Computed values

Crystal & Symmetry & System & Theory & Remark & Result & measured \\
\hline
Sr3Ag2Sn2P4 & P-3m1 & - & rMS-RPBEl & - & near-Fermi-level density of states (DOS, window half-width ≈ 0.4 eV) 0.262 states/eV per atom & - \\
Sc3As2S & Immm & - & MS-B86bl & - & near-Fermi-level density of states (DOS, window half-width ≈ 0.2 eV) 0.288 states/eV per atom & - \\
bronze-phase TiO$_2$ & - & +0.75% shear strain between [001] and [010] & DFT-PBEsol & without LO-TO splitting & highest optical phonon frequency at Γ 836 cm^-1 & TiO2 (C2/m): highest zone-centre phonon 857 cm⁻¹ (nanostructure, Raman spectroscopy) \\
Al$_2$InP$_3$ & #119 & +2% biaxial strain in the (001) plane & DFT (r2SCAN) & - & atomic volume 22.5 Å3/atom & - \\
GaCo$_2$LiO$_4$ & #121 & - & hybrid DFT (HSE06) & not the ground state & mass density 4.688 g/cm^3; nearest-neighbor distance averaged over all atoms 1.904 angstrom; lattice parameter a 4.519 angstrom; c 8.967 angstrom; average Co-site bond length (4 nearest neighbors) 1.979 angstrom & - \\
MgRbCl$_3$ & #221 & - & hybrid DFT (HSE06) & - & computed bandgap energy 5.64 eV & - \\
HfSiO4 & I41/a & on the lattice of HfGeO4 & hybrid DFT (HSE06) & - & computed bandgap energy 6.38 eV & unstrained HfSiO4 (amorphous): band gap 6.0 eV \\
AlPdRh$_2$ & #139 & - & DFT (r2SCAN) & - & mass density 10.07 g/cm^3; nearest-neighbor distance averaged over all atoms 2.675 angstrom; lattice parameter a 3.916 angstrom; c 7.292 angstrom; average Al-site bond length (12 nearest neighbors) 2.707 angstrom & - \\
Cs2NaInCl4 & P2/m & - & DFT-PBEsol & - & lowest zone-center optical phonon frequency (negative if imaginary) 19.28 cm^-1; direction-averaged optical dielectric constant 3.107; directionally averaged long-wavelength refractive index 1.763 & - \\
ordered In$_{0.75}$Ga$_{0.25}$As & #115 & +1.5% biaxial strain in the (110) plane, other dimensions held & hybrid DFT (HSE06) & - & computed bandgap energy 0.32 eV & unstrained In0.75Ga0.25As (alloy, F-43m): band gap 0.57 eV (13 K, photoluminescence) \\
ScLiSeTe & #156 & - & PET-MAD-S 1.6 (machine-learned potential) & - & lowest zone-center optical phonon frequency (negative if imaginary) 93.56 cm^-1; average lattice thermal conductivity at 300 K 6.293 W/mK; κ$_L$ perpendicular to c at 300 K 7.831 W/mK; phonon thermal conductivity along the c-axis at 300 K 3.217 W/mK; average κ$_L$ at 300 K (isotopically pure) 6.410 W/mK & - \\
AlGa$_3$In$_3$Sb$_7$ & #160 & - & PET-MAD-S 1.6 (machine-learned potential) & - & bulk modulus K 45 GPa & - \\
Nb5Cu & P4/mmm & - & hybrid DFT (HSE06) & doubtful: it includes the strain energy of another functional's geometry & enthalpy of formation 0.07 eV per atom & - \\
Sr$_6$Te$_2$S$_3$Se & #5 & - & DFT-PBEsol & - & low-frequency dielectric constant 13.1 & - \\
Au$_4$Se$_4$IBr$_3$ & #1 & - & PET-MAD-S 1.6 (machine-learned potential) & - & lowest zone-center optical phonon frequency (negative if imaginary) 14.24 cm^-1 & - \\
Pb$_2$Sn$_2$SeTe$_3$ & #160 & - & TASK & - & computed minimum direct band gap 0.948 eV & - \\